First-principles data

ScAlN2 (I41/amd)
functional: PBEsol
V/N: 9.9 A^3/atom

VSeTe (C2/m)
functional: BEEF-vdW
remark: doubtful
V/N: 24.8 A^3/atom

ScHgGaAl (Pmmm, no. 47)
functional: LDA
V/N: 17.4 A^3/atom

Li7AgO4 (P-43m, no. 215)
functional: MACE-MPA-0 (machine-learned potential)
V/N: 9.7 A^3/atom

TiCrMo (Imma, no. 74)
functional: LDA
V/N: 14.4 A^3/atom

Ti3Sn (Pm-3m, no. 221), +1% uniaxial deformation along [111]
functional: vdW-DF3-opt1
V/N: 17.5 A^3/atom

TaW2Mo (Imm2, no. 44)
functional: AM05
V/N: 16.0 A^3/atom

NaScW2O8 (I-4, no. 82)
functional: r2SCAN0
V/N: 11.4 A^3/atom

ScYPtGa (Amm2, no. 38)
functional: PET-OMAD-S (machine-learned potential)
V/N: 20.5 A^3/atom

NiSiO3 (R-3, no. 148)
functional: PBEsol
V/N: 8.7 A^3/atom

AgHfPO5 (C2/c, no. 15)
functional: PBEsol
V/N: 13.2 A^3/atom

3R-TaSe2, at p = 2 GPa
functional: rev-vdW-DF2
V/N: 21.1 A^3/atom
expt.: TaSe2 (P63/mmc) at ambient pressure: volume = 21.75 Å³/atom (diffraction)

CuNbVO6 (P1, no. 1)
functional: BEEF-vdW
V/N: 14.3 A^3/atom

Ba2CaNbO6 (C2/m, no. 12), -3% uniaxial deformation along [100]
functional: HSE06
V/N: 15.1 A^3/atom

K2NiF4-type Ca2SiO4
functional: r2SCAN
V/N: 10.6 A^3/atom
expt.: Ca2SiO4 (P21/c): volume = 12.37 Å³/atom (diffraction)

Sn2GePb9 (P3m1)
functional: rMS-RPBEl
V/N: 39.5 A^3/atom

h-BN (P63/mmc)
functional: r2SCAN+rVV10
V/N: 8.8 A^3/atom
expt.: volume = 9.04 Å³/atom (diffraction)

Sc2PdAg (P4/mmm, no. 123)
functional: rMS-RPBEl
V/N: 19.3 A^3/atom

TaMoCo4 (F-43m, no. 216)
functional: r2SCAN+rVV10
remark: doubtful: a missing or small moment may come from starting with too little spin, or none
V/N: 11.9 A^3/atom

Ba3La (P-6m2, no. 187)
functional: SevenNet-0 (machine-learned potential)
V/N: 54.2 A^3/atom

AuInSe2 (R-3m, no. 166)
functional: PBEsol
V/N: 27.2 A^3/atom

CaZn3SeTe3 (R3m, no. 160), at p = 2 GPa
functional: r2SCAN
V/N: 29.1 A^3/atom

SbAs3S2Se4 (Cm, no. 8)
functional: HSE06+D3(BJ)
V/N: 22.4 A^3/atom

ZrSnO4 (I41/amd)
functional: BEEF-vdW
V/N: 13.6 A^3/atom

HfScAu8Zn2 (P-1, no. 2), at p = 1.5 GPa
functional: MACE-MPA-0 (machine-learned potential)
V/N: 17.8 A^3/atom

Ca2N2F (C2/c, no. 15), biaxially strained by +2% in the (001) plane
functional: HSE06
V/N: 15.3 A^3/atom

GeO2 (Fddd, no. 70)
functional: r2SCAN
V/N: 10.4 A^3/atom
expt.: GeO2 (P42/mnm): volume = 9.20 Å³/atom (diffraction)

YCuMnGe2 (I-4m2, no. 119), -1.5% uniaxial deformation along [110]
functional: HSE06
V/N: 17.8 A^3/atom

Ti2Ni5Pd (I4/mmm, no. 139)
functional: r2SCAN+rVV10
V/N: 11.9 A^3/atom

ordered CaCdSi0.5Ge0.5 (Imma, no. 74)
functional: LDA
V/N: 22.2 A^3/atom

MgCd2WO6 (R3, no. 146), at p = 10 GPa
functional: MACE-MPA-0+D3(BJ) (machine-learned potential)
V/N: 11.2 A^3/atom

BTe (R-3m, no. 166)
functional: rev-vdW-DF2
V/N: 20.7 A^3/atom